Simulation summary

[PET-MAD-S 1.6 (machine-learned potential)] Pb3Zn2Te5 (space group I-4m2) (remark: without LO-TO splitting): maximum zone-center phonon frequency (no LO-TO splitting) = 180 cm⁻¹
[DFT (LDA)] Zn₃SnSe₃Te (space group P3m1, #156): mean atomic volume = 25 Å³/atom
[rigid-ion Morse (force field)] Sr₂Si₃GeO₁₀ (space group P1̄, #2): mean atomic volume = 11 Å³/atom
[GFN1-xTB (tight binding)] InAl2PAs2 (space group P3m1), +1% uniaxial strain along [0001]: E_strain = 0.587 meV/atom, σ_uniaxial (tensile > 0) = 0.844 GPa
[PET-OMAD-S (machine-learned potential)] TaTe₄ (space group P4/mcc, #124): wavenumber of the lowest-lying optical phonon at the Brillouin zone centre (negative if imaginary) = 67.51 cm⁻¹
[MACE-MPA-0 (machine-learned potential)] Hf₂PbSrO₆ (space group Imm2, #44): mean atomic volume = 14 Å³/atom
[DFT-HSE06] L10 CoFe (space group P4/mmm) (remark: doubtful: the result may have an error that comes from the set-up or the analysis): maximum phonon frequency at Γ (simulation cell) = 260.4 cm⁻¹
[PET-OMat-S (machine-learned potential)] ilmenite-type TiMgO₃: Tr(κL)/3 at 300 K = 9.133 W m⁻¹ K⁻¹, in-plane (⊥ c) lattice thermal conductivity at 300 K = 9.453 W m⁻¹ K⁻¹, lattice thermal conductivity in the c direction at 300 K = 8.493 W m⁻¹ K⁻¹, directionally averaged lattice thermal conductivity at 300 K without isotope scattering = 9.214 W m⁻¹ K⁻¹; vs lab value: thermal conductivity = 7.53 W/(m K) (commercial dielectric ceramic grade)
[DFT-r2SCAN] WCaO₄ (space group I4₁/a, #88), biaxially strained by -0.75% in the (001) plane: wavenumber of the lowest-lying optical phonon at the Brillouin zone centre (negative if imaginary) = 81.81 cm⁻¹, mean clamped-ion dielectric constant = 3.626, long-wavelength index of refraction (isotropic average) = 1.904, birefringence n∥ − n⊥ relative to the optic axis = 0.015; vs lab value: unstrained WCaO4 (I41/a): electronic permittivity = 3.4 (in the basal plane), refractive index = 1.92 (at 430 nm); unstrained WCaO4 (scheelite, I41/a): size of the birefringence = 0.016 (at 589 nm, natural)
[MACE-MPA-0 (machine-learned potential)] NaLiTe (space group P4/nmm): elastic tensor component C44 = 11.88 GPa, Poisson's ratio (Voigt–Reuss–Hill average) = 0.259, longitudinal sound speed in the polycrystalline material = 3.596 km/s, polycrystalline transverse sound velocity = 2.051 km/s, Debye temperature from elastic wave velocities = 231.4 K
[EAM (force field)] CuTi₃ (space group Pm3̄n, #223), at the lattice parameters of Ti₃Au (remark: without LO-TO splitting): maximum zone-center phonon frequency (no LO-TO splitting) = 362 cm⁻¹
[DFT-HSE06] CuNO₃ (space group R3̄c, #167): calculated bandgap = 2.1 eV
[r2SCAN+rVV10] PbGa₂MgN₄ (space group I4̄2m, #121): harmonic mean of the directional hole effective masses = 0.293 m_0
[DFT (LDA)] C2F6O3 (space group P-1), at 1.5 GPa: calculated bandgap = 4.6 eV
[GW (G0W0 from r2SCAN)] CsBrF₂ (space group R3̄m, #166): calculated minimum direct band gap = 7.142 eV
[r2SCAN+D3(BJ)] H₄SnP₂F₂ (space group C2/m, #12), biaxially strained by -3% in the (001) plane (remark: without LO-TO splitting): maximum zone-center phonon frequency (no LO-TO splitting) = 2492 cm⁻¹
[rMS-RPBEl] SrPdP (space group P-6m2): E_f = -1.0 eV atom⁻¹
[PET-OMAD-S (machine-learned potential)] Ca2STe (space group R-3m): elastic tensor component C44 = 39.85 GPa, Poisson's ratio (Voigt–Reuss–Hill average) = 0.231, longitudinal sound speed in the polycrystalline material = 4.948 km/s, polycrystalline transverse sound velocity = 2.926 km/s, Debye temperature from elastic wave velocities = 324.0 K
[MACE-MPA-0 (machine-learned potential)] AgPdTi₂ (space group P4/mmm, #123): elastic tensor component C44 = 71.41 GPa, Poisson's ratio (Voigt–Reuss–Hill average) = 0.367, longitudinal sound speed in the polycrystalline material = 4.844 km/s, polycrystalline transverse sound velocity = 2.219 km/s, Debye temperature from elastic wave velocities = 293.2 K
[vdW-DF3-opt1] MoHgO₄ (space group C2/c, #15): mean atomic volume = 14 Å³/atom; vs lab value: volume = 13.58 Å³/atom (diffraction)
[DFT-HSE06] AlCu₂Ca (space group P6₃/mmc, #194): wavenumber of the lowest-lying optical phonon at the Brillouin zone centre (negative if imaginary) = 53.57 cm⁻¹
[DFT-HSE06] AgMn₃As (space group P4̄m2, #115) (remark: doubtful: it relaxed to a cell whose proportions differ from the given one's by over 8%): net spin moment = 0.0 μ_B/atom
[BEEF-vdW] MgZr3 (space group I4/mmm): mean atomic volume = 23 Å³/atom
[DFT-PBEsol] Ge₃Si₂C (space group Imm2, #44): density of electronic states g(E) within roughly 0.4 eV on either side of the Fermi level = 0.072 states/eV per atom
[DFT-r2SCAN] Al₃P₂As (space group Pmn2₁, #31): harmonic mean of the directional hole effective masses = 0.409 m_0
[PBEsol+DMFT] α-Ti (space group P63/mmc), -0.8% uniaxial strain along [1-100]: largest local d moment surviving at long times in the paramagnet = 0.121 μ_B, instantaneous d-shell moment (maximum over sites) = 1.676 μ_B, quasiparticle mass enhancement = 1.204
[r2SCAN+rVV10] Sn₂S₃ (space group C2/m, #12): E_f = -0.5 eV atom⁻¹; vs lab value: Sn2S3 (Pnma): formation enthalpy = -63 kcal/mol (298 K)
[HISS] MnRb₂CsO₄ (space group I4̄, #82): calculated bandgap = 4.4 eV
[DFT-r2SCAN] Au₄CaBaSi₄ (space group Cmmm, #65): mean atomic volume = 20 Å³/atom
[PET-MAD-S 1.6 (machine-learned potential)] 3C-SiC (space group F4̄3m, #216), +2.25% shear deformation between [110] and [001]: E_strain = 3.807 meV/atom, shear stress = 5.186 GPa
[PET-MAD-S 1.6 (machine-learned potential)] zinc-blende MgSe (space group F-43m), -0.75% biaxial strain in the (110) plane: Tr(κL)/3 at 300 K = 24.78 W m⁻¹ K⁻¹, directionally averaged lattice thermal conductivity at 300 K without isotope scattering = 27.45 W m⁻¹ K⁻¹
[DFT (LDA)] AlInCu₂O₄ (space group P2/m, #10): mean atomic volume = 11 Å³/atom